Calculated properties

Formula  Symmetry  Case  Theory  Remark  Result  lab value
PbBi2SnO6  R-3  neutral Sn-on-Bi antisite, 40-atom cell  OFR2  doubtful: the cells may differ in a second way, such as a distortion that only some of them made, so their differences needn't come from the stated change  theoretical widest gap near the Fermi level 1.997 eV  -
Cu4In3Sn  Pmm2, #25  neutral In_Sn, 32-atom simulation cell, with respect to the elemental phases  DFT-HSE06  doubtful: it includes the strain energy of another functional's geometry  formation energy -0.11 eV  -
In4GaAs4Sb  Cm  (010) surface, 8.6 Å film  r2SCAN+D3(BJ)-ATM  -  surface energy 0.61 J/m²  -
BaNi3Ga2 (001) surface  P-1, #2  13.9-Å-thick slab  HSEsol  -  density of states within about 0.2 eV of the Fermi level 0.454 states/eV per atom  -
BaCu2GeSe4  P3121, #152  Pb_Cu, 1 in every 6 substituted  DFT-r2SCAN  -  lattice constant c 16.61 Å; mean distance from the doped site to its 4 nearest neighbours 2.968 Å; change in volume per atom 4.771 %  -
Pt2SnBi (11-20) surface  P-6m2, #187  4.2-Å-thick slab  DFT-HSE06  doubtful: it includes the strain energy of another functional's geometry  surface energy 0.62 J/m²  -
Ta3Se4 (0001) surface  P63/m, #176  8.5-Å-thick slab  DFT-r2SCAN  -  density of states within about 0.2 eV of the Fermi level 0.729 states/eV per atom  -
LaSe2 (lanthanum diselenide)  Immm, #71  (100) slab, 4.3-Å-thick slab  DFT-HSE06  -  ionization energy 5.59 eV  -
Gd2CuO4 (gadolinium cuprate)  I4/mmm, #139  (100) slab, 3.9-Å-thick slab  DFT-r2SCAN  -  theoretical band gap 0.41 eV  bulk Gd2CuO4 (I4/mmm): band gap = 1.41 eV (powder, diffuse reflectance)
VSe2H  -  sheet  TASK  -  electron affinity 4.17 eV  -
CdZn4Se4Te (010) surface  Imm2, #44  4.1-Å-thick slab  DFT-HSE06  -  surface energy 0.25 J/m²  -
Cu2ZnAlSe4  I-42m, #121  -  DFT-HSE06  -  density of states within about 0.4 eV of the Fermi level 0.412 states/eV per atom  -
Ti6ZnGa  P4/mmm, #123  neutral Va_Ti (next to 2 Ga, 8 Ti and 2 Zn), calculated in a cell of 32 atoms  DFT-r2SCAN  -  density of states within about 0.4 eV of the Fermi level 1.133 states/eV per atom  -
LaNbO4 (lanthanum niobate)  P2/c, #13  neutral Va_La, calculated in a cell of 24 atoms  DFT-r2SCAN  -  net spin moment of the cell 3 μB; largest spin moment on one atom 0.494 μB  -
FePtPdNi (100) surface  I-4m2, #119  3.8-Å-thick slab  EAM (force field)  -  surface energy 2.14 J/m²  -
La2Rh3ZnP4  P-4m2  -  DFT-HSE06  -  density of states within about 0.4 eV of the Fermi level 0.277 states/eV per atom  -
HfRhAl  Pnma, #62  Sn_Al, 1 in every 8 substituted  r2SCAN+SOC  doubtful: it includes the strain energy of another functional's geometry  substitution energy 0.87 eV  -
InAl2NP2 (100) surface  Imm2, #44  5.6-Å-thick slab  DFT-r2SCAN  -  surface energy 1.09 J/m²  -
Ag2Zn2TeO6 (010) surface  C2/m, #12  4.6-Å-thick slab  N12-SX  -  electron affinity 3.39 eV  -
Y2Ni2Cu3  C2/m, #12  neutral Cu_Y, 28-atom simulation cell, with respect to the elemental phases  DFT-PBEsol  -  formation energy 1.90 eV  -
ScNiAlN  P4/nmm  (100) surface, 6.6 Å film  DFT-HSE06  -  theoretical band gap 0.00 eV  -
Cu2GeS3  Imm2  Ag substituting for Ge, 1 in 5  DFT-r2SCAN  -  density of states within about 0.4 eV of the Fermi level 0.341 states/eV per atom  -
Rb2AgAuH6  I4/mmm, #139  -  DFT-r2SCAN  -  lattice constant a 5.946 Å; lattice constant c 9.133 Å  -
Mg14InGa  P4/mmm, #123  Al_Ga, 1 in every 4 substituted  PET-OMAD-S (machine-learned potential)  -  substitution energy 0.36 eV  -